DFT (PBEsol) gives UIr3B2 (P6/mmm) an atomic volume of 13.2 Å³/atom. In experiments on UIr3B2 (P6/mmm), the volume is 13.24 Å³/atom (diffraction).

PET-OMat-S (machine-learned potential) predicts that Sc2SbSe (R-3m) has an atomic volume of 23.0 Å³/atom.

WC predicts that MoP2 (P6/mmm) has an atomic volume of 13.7 Å³/atom.

MS-PBEl predicts that AlSn (P-6m2) has an atomic volume of 22.1 Å³/atom.

PET-OMAD-S (machine-learned potential) gives Sc2C (P-3m1) (P = 4 GPa) an atomic volume of 16.6 Å³/atom.

DFT (r2SCAN) gives BSiSbN4 (R3) an atomic volume of 14.6 Å³/atom.

PET-OMat-S (machine-learned potential) predicts that Mg3Lu4Al (P4/mmm) (+1.2% equibiaxial strain in (001)) has an atomic volume of 25.0 Å³/atom.

r2SCAN+SOC gives V7Rh (Im-3m) an atomic volume of 13.2 Å³/atom.

DFT (PBEsol) gives CoZr4N5 (I4/m) (AFM, alternating (001) planes) an atomic volume of 11.4 Å³/atom.

DFT (r2SCAN) predicts that TiPt8 (I4/mmm) has an atomic volume of 15.2 Å³/atom. In experiments on TiPt8 (I4/mmm), the volume is 14.96 Å³/atom (diffraction).

r2SCAN+rVV10 predicts that ReTi2S2Se4 (P3m1) has an atomic volume of 21.5 Å³/atom.

DFT (PBEsol) predicts that KGaGeO4 (I-4) (under uniaxial strain of -3% in the [110] direction) has an atomic volume of 16.2 Å³/atom.

hybrid DFT (HSE06) predicts that NbWAl10 (P312) has an atomic volume of 15.6 Å³/atom.

PET-OMAD-S (machine-learned potential) gives Cd2Hg2Te3S (P1) an atomic volume of 31.8 Å³/atom.

PET-OMat-S (machine-learned potential) gives Ba2AuCuAs2 (P-6m2) (at 4 GPa) an atomic volume of 25.4 Å³/atom.

PET-OMat-S (machine-learned potential) gives In2Ga2ZnCuO8 (Pm) an atomic volume of 12.1 Å³/atom.